Computed values

We ran r2SCAN on Y2Au3Al4Sn in P-4m2 and found that its interband ε2 (3 eV) is 16 and its interband ε2 (5 eV) is 6.7. We ran r²SCAN+U+rVV10 on KAg2MoCl8 in P-1 and found that its states at the Fermi level is 0.11 per eV per atom. We ran r2SCAN on La12InGe5 in Immm and found that its nearest neighbours (Ge–Ge) is 2.53 Å, its nearest neighbours (La–Ge) is 3.07 Å and its nearest neighbours (La–In) is 3.50 Å. We ran r²SCAN+rVV10 on NaLiTlBr3 in P21/m and found that its volume is 29 Å³/atom. When LaZn2Si2 in I4/mmm is calculated with r2SCAN, the quadrupole coupling size (Zn) is 7.98 MHz, the highest NQR line (Zn) is 2.40 MHz, the field gradient Vzz (Si) is 3.29 ×10²¹ V/m² and the field gradient's asymmetry (Si) is 0.00. When KPdPuS3 in Cmcm is calculated with r2SCAN, the field gradient Vzz (K) is 0.73 ×10²¹ V/m², the field gradient's asymmetry (K) is 0.36, the quadrupole coupling size (K) is 1.06 MHz and the highest NQR line (K) is 0.541 MHz. When the 121Sb Mössbauer spectrum of Mn5Sb(PO4)6 in P1 is calculated with r2SCAN, the isomer shift against InSb (Sb) is 9.47 mm/s, the quadrupole coupling (Sb) is -2.21 mm/s, the field gradient Vzz (Sb) is 5.03 ×10²¹ V/m² and the field gradient's asymmetry (Sb) is 0.09. When CsKSb2O4 in C2 is calculated with r2SCAN, the volume is 23 Å³/atom. When La2Ga6Sn in P-3m1 is calculated with r2SCAN, the interband ε2 (3 eV) is 19 and the interband ε2 (5 eV) is 5.9. When Mg2IrB6 in Pbam is calculated with r2SCAN, the states at the Fermi level per eV per atom of its element (Ir 5d) is 0.076 and the states at the Fermi level per eV per atom of its element (B 2p) is 0.043. We ran r²SCAN+U on Sr3CrSbO7 in I4mm and found that its mean Bader charge (Sr) is 1.60 e, its mean Bader charge (Cr) is 1.84 e, its mean Bader charge (Sb) is 3.12 e and its mean Bader charge (O) is -1.39 e. We ran r²SCAN+rVV10 on GdNpCl6 in C2 and found that its mean Bader charge (Gd) is 2.10 e, its mean Bader charge (Np) is 2.10 e and its mean Bader charge (Cl) is -0.70 e. When Na4Li5(BO3)3 in C2/c is calculated with r2SCAN, the mean Bader basin volume (Na) is 8.5 Å³, the mean Bader basin volume (Li) is 2.9 Å³, the mean Bader basin volume (B) is 1.6 Å³ and the mean Bader basin volume (O) is 17.3 Å³. We ran r²SCAN+SOC on TeO2 in Pnma and found that its valence spin splitting is 0.00 meV, its valence spin splitting coefficient α is 0.00 eV Å, its conduction spin splitting is 0.00 meV and its conduction spin splitting coefficient α is 0.00 eV Å. When NaLiTlF5 in C2/c is calculated with r2SCAN, the electron effective mass is 0.86 m_e. We ran r2SCAN on Ag3Zn in I4/mmm and found that its formation energy is 0.0 eV/atom. We ran r²SCAN+U on Sr5Ti5O13 in P-1 and found that its elastic constant (C45) is -2.7 GPa, its elastic constant (C46) is 2.6 GPa and its elastic constant (C56) is -4.7 GPa. We ran r2SCAN on Al5C3N in P63/mmc and found that its bulk over shear modulus is 1.45, its longitudinal sound speed is 10.6 km/s, its transverse sound speed is 6.35 km/s, its mean sound speed is 7.03 km/s, its Debye temperature is 939 K and its minimum lattice thermal conductivity is 2.6 W/(m K). When C15H19NO4 in P-1 is calculated with r2SCAN, the r2SCAN gap without the coupling is 3.56 eV. When BaSrAg10 in Pmmm is calculated with r2SCAN, the nearest neighbours (Ag–Ag) is 2.82 Å, the nearest neighbours (Sr–Ag) is 3.27 Å and the nearest neighbours (Ba–Ag) is 3.36 Å. When SrAgP in P63/mmc is calculated with r2SCAN, the calculated least direct gap slope with log volume is -3.69 eV and the hydrostatic bulk modulus is 58.9 GPa. When MgAg2Sn in P4/mmm is calculated with r2SCAN, the bulk modulus is 72 GPa. When C14H20MnN2O10 in P-1 is calculated with r²SCAN+rVV10 shifted to the HSE06 gap, the refractive index at long wavelengths is 1.68, the electronic permittivity is 2.81, the refractive index at 589 nm is 1.70, the birefringence at long wavelengths is 0.338, the birefringence at 589 nm is 0.374 and the Abbe number is 33. We ran r²SCAN shifted to the HSE06 gap on AlPO4 in C2 and found that its refractive index at long wavelengths is 1.43, its electronic permittivity is 2.03, its refractive index at 589 nm is 1.43, its birefringence at long wavelengths is 0.001, its birefringence at 589 nm is 0.001 and its Abbe number is 88. In experiments on AlPO4 (P3221), the electronic permittivity is 2.35 (along c, optical value quoted from Weber's handbook). In experiments on AlPO4 (berlinite), the refractive index is 1.529 (at 589 nm, single tabulated index).